Computed values

Formula	Space group	Case	Method	Remark	Result	measured
AlBiCl₆	R3̄	-	TASK	-	electron effective mass m* 1.11 mₑ	-
FeLa₂Te	R3̄m	on the lattice of La2GaTe	LAK	-	computed band gap 0.00 eV	-
CuPd₈	I4/mmm	-	GFN1-xTB (tight binding)	-	mean atomic volume 15.5 Å^3/atom	-
Mo₅Cr₃	Im3̄m	-	r²SCAN+rVV10	-	mean atomic volume 14.0 Å^3/atom	-
Zn3Lu4Ga	P4/mmm	on the lattice of Mg3Lu4Ga	WC	-	electronic density of states near the Fermi level (within about 0.2 eV) 0.706 states/eV per atom	-
La4AlSbSe2	P2/m	-	DFT-PBEsol	-	mean atomic volume 29.9 Å^3/atom	-
Ti₃Sr₂BaO₉	P3̄m1	+2.4% uniaxial strain along [11-20]	DFT (r2SCAN)	-	average strain perpendicular to the loading direction -0.522 %	-
SnHfPb₂O₆	Fm3̄m	-	DFT (LDA)	-	formation energy per atom -2.29 eV per atom	-
InMn₅	Cmmm	+2% uniaxial strain along [010]	DFT-PBEsol	-	computed band gap 0.00 eV	-
SnPb₄Se₃Te₂	I4mm	+2% biaxial strain in the (001) plane, other dimensions held	PET-OMAD-S (machine-learned potential)	-	ΔE vs. the undeformed cell 8.633 meV/atom; average in-plane stress (σxx + σyy)/2 (tensile > 0) 2.174 GPa	-
Pb2STe	Pmc21	-	DFT (r2SCAN)	-	mean atomic volume 32.9 Å^3/atom	-
alpha-Si₃N₄	-	-	DFT-PBEsol	-	electron effective mass m* 0.69 mₑ	Si3N4 (amorphous): electron mass 0.5 m_e (film, approximate value)
HfV2Se6	C2/m	on the lattice of HfPt2Se6	optPBE-vdW	-	electronic density of states near the Fermi level (within about 0.2 eV) 0.725 states/eV per atom; spin polarization near EF 80.24 %; largest atomic spin magnetic moment 1.334 Bohr magnetons	-
HfCo5	F-43m	-	DFT-PBEsol	-	net magnetic moment μ 1.09 μB/atom	-
Li₅PSe	P4/mmm	-	MS2	-	electron effective mass m* 0.46 mₑ	-
K2GeI4	I4/mmm	-	WC	doubtful: it includes the strain energy of another functional's geometry	formation energy per atom -1.11 eV per atom	-
YNa₂KCl₆	R3	-3% biaxial strain in the (0001) plane	DFT (r2SCAN)	-	ΔE vs. the undeformed cell 5.866 meV/atom; average in-plane stress (σxx + σyy)/2 (tensile > 0) -1.049 GPa	-
C₁₆H₈Br₂N₂O₂	P2₁/c	-	HSE06+D3	-	mean atomic volume 11.6 Å^3/atom	volume 11.51 Å³/atom (298 K, diffraction)
Pb₇SSe₄Te₂	R3̄m	+1.6% uniaxial strain along [11-20]	DFT-PBEsol	-	ΔE vs. the undeformed cell 1.235 meV/atom; axial stress under uniaxial loading (tensile positive) 0.866 GPa	-
K2Cu2STe	Amm2	-	hybrid DFT (HSE06)	-	mean atomic volume 32.3 Å^3/atom	-
PbCa₃H₂	Cmcm	-	hybrid DFT (HSE06)	-	formation energy per atom -0.66 eV per atom	-
Ir₃Cr	Pm3̄m	+0.75% uniaxial strain along [111]	DFT (LDA)	-	mean atomic volume 13.4 Å^3/atom	-
TaZn8	I4/mmm	-	DFT-PBEsol	-	mean atomic volume 14.7 Å^3/atom	-
AuSbO2	R-3m	-	AM05	-	mean atomic volume 16.1 Å^3/atom	-
Bi₂SbS₂	C2/m	+1.5% biaxial strain in the (001) plane	hybrid DFT (HSE06)	-	largest Sb–ligand distance in the first coordination shell 3.751 Å; strain along the (001) plane normal -1.196 %	-
Ag₂K₂Rb₂AsP	P1	P1 order with 67% unlike pairs	DFT-PBEsol	-	mean atomic volume 29.5 Å^3/atom	-
VZr₂S₂Se₄	P3m1	-	rVV10	-	net magnetic moment μ 0.12 μB/atom	-
ZnCdRb₂F₆	Fm3̄m	-	hybrid DFT (HSE06)	-	computed band gap 5.56 eV	-
NaSbS2	C2/c	-	MACE-MPA-0 (machine-learned potential)	-	formation energy per atom -0.70 eV per atom	-
LaY5Bi6	C2/m	-	WC	-	electronic density of states near the Fermi level (within about 0.4 eV) 0.179 states/eV per atom	-
CdAgNaSeS	P3m1	-1.5% uniaxial strain along [1-100]	vdW-DF2	-	ΔE vs. the undeformed cell 0.538 meV/atom; axial stress under uniaxial loading (tensile positive) -0.416 GPa	-
PbSr₄SeI₂	P2/m	-	SevenNet-0 (machine-learned potential)	doubtful: it relaxed to a cell whose proportions differ from the given one's by over 8%	G_VRH 7.31 GPa; VRH-averaged elastic modulus E 19.49 GPa; isotropic Poisson ratio (VRH) 0.333; longitudinal acoustic velocity (polycrystalline average) 2.480 km/s; S-wave velocity of the polycrystalline material 1.240 km/s; Debye temperature from elastic wave velocities 122.3 K	-